Calculated properties

- rhombohedral Br6MnSr2 (R-3, No. 148): evGW@r2SCAN calculated bandgap energy 6.22 eV
- rhombohedral KO2Pr (R-3m, No. 166): DFT-r2SCAN density of states within about 0.2 eV of the Fermi energy 1.267 states/eV per atom, Fermi-surface average of vF 0.463 10⁵ m/s, spin polarization P close to the Fermi level 100 %, largest local magnetic moment (spin contribution) 1.841 μ_B
- hexagonal lithium peroxide, +1.5% strain applied along the [1-100] axis: GLLB-SC electron effective mass m* 1.00 m_0
- monoclinic Be2Hg2Se3Te (Cm, No. 8): PET-OMat-S (machine-learned potential) B0 48 GPa
- orthorhombic Co3HgZn2Zr3 (Amm2, No. 38), -3% equibiaxial strain in (001): DFT-r2SCAN density of states within about 0.4 eV of the Fermi energy 0.674 states/eV per atom, spin polarization P close to the Fermi level -11.32 %, largest local magnetic moment (spin contribution) 1.536 μ_B
- rhombohedral CaO8S2Sr (R-3, No. 148), -1.6% strain applied along the [0001] axis: HSE06+BSE binding energy E_bind of the lowest momentum-direct exciton 1.143 eV, BSE refractive index at 589 nm 1.711
- orthorhombic NbO4Zr (Pmmm, No. 47), lattice fixed to that of ZrTiO4: DFT-r2SCAN density of states within about 0.4 eV of the Fermi energy 0.418 states/eV per atom
- triclinic C3H3N3S3 (P-1, No. 2), at a pressure of 1 GPa: rVV10 lowest zone-center optical phonon frequency (negative if imaginary) 24.12 cm-1
- trigonal Co5Ni3Pt2 (P3m1, No. 156): PBEsol+DMFT max. long-lived d moment (PM state) 1.377 μ_B, largest instantaneous d-shell magnetic moment 1.820 μ_B, ratio of the quasiparticle effective mass to the band mass 2.776
- rhombohedral Ag3Au2 (R-3m, No. 166): DFT-r2SCAN density of states within about 0.2 eV of the Fermi energy 0.261 states/eV per atom
- corundum-type titanium(III) oxide: DFT-r2SCAN volume 10.4 A^3/atom; vs measured: volume = 10.44 Å³/atom (diffraction)
- Sn2GeSe6, sheet, +0.5% biaxial strain in its plane: DFT-r2SCAN valence band maximum below the vacuum level 6.22 eV